CsAlBiH (space group P3m1) by r2SCAN+D3(BJ)-ATM -> lowest zone-centre optic mode frequency (negative when imaginary) 59.50 cm⁻¹
MnAlO3 (space group R-3) by r2SCAN+rVV10 (remark: not the ground state) -> cell volume per atom 9.3 A^3/atom
In$_2$Al$_2$SbAs$_3$ (space group #115), ε_[001] = -0.75%, uniaxial by HSE06 -> computed band-gap energy 1.06 eV
rhombohedral Ba$_2$BiTaO$_6$, biaxially strained by -2% in the (10$\bar{1}$0) plane by PBEsol (remark: doubtful: the cells may differ in a second way, such as a distortion that only some of them made, so their differences needn't come from the stated change) -> computed band-gap energy 2.15 eV; vs lab value: Ba2BiTaO6 (R-3): band gap = 3.2 eV (film, 40 nm, optical absorption)